{"compound": "wurtzite zinc oxide", "system": "(0001) plane strained biaxially by +0.8%", "method": "GGA-PBEsol", "average electron effective mass [m_0]": 0.13, "measured": "unstrained ZnO (hexagonal, P63mc): electron mass 0.27 m_e (300 K)"}
{"compound": "AlCl₃ (aluminium chloride)", "space_group": "R3̄c", "method": "GGA-PBEsol", "Voigt–Reuss–Hill shear modulus [GPa]": 34.42, "modulus of elasticity (Hill average) [GPa]": 81.02, "C11 [GPa]": 75.04, "C12 [GPa]": 9.05, "C13 [GPa]": 28.45}
{"compound": "ScAlNAs", "space_group": "P3m1", "method": "MACE-MPA-0 (machine-learned potential)", "mean atomic volume [A^3/atom]": 18.3}
{"compound": "β-nickel monoaluminide", "method": "GGA-PBEsol", "theoretical density [g/cc]": 6.068, "average nearest-neighbor distance ⟨d_NN⟩ [Å]": 2.479, "unit-cell edge length a [Å]": 2.862, "average Ni-site bond length (8 nearest neighbors) [Å]": 2.479, "measured": "density 5.85 g/cm³, a = 2.88 Å (CsCl type, 298 K)"}
{"compound": "2H-tin disulfide", "system": "(0001) plane strained biaxially by +0.5%", "method": "PET-MAD-S 1.6+D3(BJ) (machine-learned potential)", "mean atomic volume [A^3/atom]": 23.0}
{"compound": "CsCl-type YAg", "method": "PET-OMAD-S (machine-learned potential)", "mean atomic volume [A^3/atom]": 23.0, "measured": "volume 23.52 Å³/atom (diffraction)"}
{"compound": "TaTiAl₂", "space_group": "P4/mmm", "system": "2/2 superlattice", "method": "PET-OMat-S (machine-learned potential)", "formation energy per atom [eV per atom]": -0.32}
{"compound": "rock-salt hafnium carbide", "space_group": "Fm3̄m", "method": "r²SCAN", "mean atomic volume [A^3/atom]": 12.5}